Within LDA, hexagonal ordered Na<sub>0.5</sub>Li<sub>0.5</sub>O (P-6m2) (remark: without LO-TO splitting) is found to have a highest optical phonon frequency at Γ of 731 cm⁻¹.
When unstrained ZnMoO4 (P2/c) is measured, the highest zone-centre phonon is 878 cm⁻¹ (powder, FT-Raman). Within r2SCAN, ZnMoO4 (P2/c) (-1.5% uniaxial strain along [001]) (remark: without LO-TO splitting) is found to have a highest optical phonon frequency at Γ of 880 cm⁻¹.
Within PBEsol, monoclinic BeCuF<sub>4</sub> (P2<sub>1</sub>/c) (remark: without LO-TO splitting) is found to have a highest optical phonon frequency at Γ of 676 cm⁻¹.
Within PET-MAD-S 1.6 (machine-learned potential), cubic InMg<sub>7</sub> (Fm-3m) (remark: without LO-TO splitting) is found to have a highest optical phonon frequency at Γ of 261 cm⁻¹.
Within r2SCAN, Y5Pb2O12 (C2/m) (remark: without LO-TO splitting) is found to have a highest optical phonon frequency at Γ of 641 cm⁻¹.
YIn2GaN4 (Pm) was studied in PBEsol (remark: without LO-TO splitting), where its highest optical phonon frequency at Γ equals 632 cm⁻¹.
Within r2SCAN, trigonal Al<sub>2</sub>In<sub>2</sub>NP<sub>3</sub> (P3m1) (remark: without LO-TO splitting) is found to have a highest optical phonon frequency at Γ of 530 cm⁻¹.
tetragonal N<sub>2</sub>TiZn (I-42d) was studied in PET-OMat-S (machine-learned potential) (remark: without LO-TO splitting), where its highest optical phonon frequency at Γ equals 741 cm⁻¹.
Within PBEsol, tetragonal Ga<sub>2</sub>N<sub>4</sub>ScY (P4/mmm) (remark: without LO-TO splitting) is found to have a highest optical phonon frequency at Γ of 612 cm⁻¹.
rhombohedral Cl<sub>6</sub>CsNaSr<sub>2</sub> (R3) was studied in r2SCAN (remark: without LO-TO splitting), where its highest optical phonon frequency at Γ equals 244 cm⁻¹.
Within HSE12s, cubic GaLuNi<sub>4</sub> (F-43m) (remark: without LO-TO splitting) is found to have a highest optical phonon frequency at Γ of 347 cm⁻¹.
When InO4V (Cmcm) is measured, the highest zone-centre phonon is 918 cm⁻¹ (Raman). cubic InO<sub>4</sub>V (F-43m) was studied in PBEsol (remark: without LO-TO splitting), where its highest optical phonon frequency at Γ equals 984 cm⁻¹.